Simulation summary

Q: What does HSEsol give for MgSe (P42/mnm)?
A: The calculated band gap is 3.54 eV.
Experiment gives MgSe (zincblende, F-43m) a band gap of 4.0 eV.

Task: estimate the r2SCAN+rVV10 result for Pt2SnTe2 (C2/m).
Answer: mean atomic volume 23.1 Å³/atom

Q: What does DFT (PBE) give for CeNi9Si4 (I4/mcm) (compare: elements)?
A: The volume per atom (PBE) is 12.50 Å³/atom, the energy of formation calculated with the PBE functional is -0.582 eV/atom and the maximum atomic magnetic moment (PBE) is 0.00 Bohr magnetons.
As measured, it has a volume of 12.59 Å³/atom (diffraction).

Task: estimate the DFT (r2SCAN) result for VCoH (Pmma).
Answer: E_f -0.14 eV/atom

Q: What does r2SCAN with independent particles and HSE06's gap give for KLiSi2O5 (P21) (gap: HSE06, wavelength: 589, thickness: 500)?
A: The ion-clamped dielectric constant within the independent-particle approximation (IPA) is 2.34.

Task: estimate the r2SCAN+U result for Li3NiF6 (P1).
Answer: mean atomic volume 9.5 Å³/atom

Task: estimate the PBE+U result for BeMnO2 (I-42d).
Answer: mean atomic volume 9.8 Å³/atom

Q: What does DFT (PBE) give for MgRuGe (P4/nmm)?
A: The magnetic moment is 0.00 μB/atom.

Task: estimate the r2SCAN+rVV10 result for CsFeSe2 (C2/m).
Answer: max. atomic moment 3.33 Bohr magnetons, magnetic polarization J 0.00 T and energetic preference for ferromagnetism over the lowest-lying alternative ordering -540 meV per magnetic atom

Q: What does DFT (r2SCAN) give for TiTaIr6B (P4/nmm)?
A: The magnetic moment is 0.00 μB/atom.

Task: estimate the r2SCAN+rVV10 result for Rb7K3Cl10 (Cm).
Answer: E_f -2.22 eV/atom

Q: What does DFT (PBE) give for BeBON (P3m1)?
A: The mean atomic volume is 6.5 Å³/atom.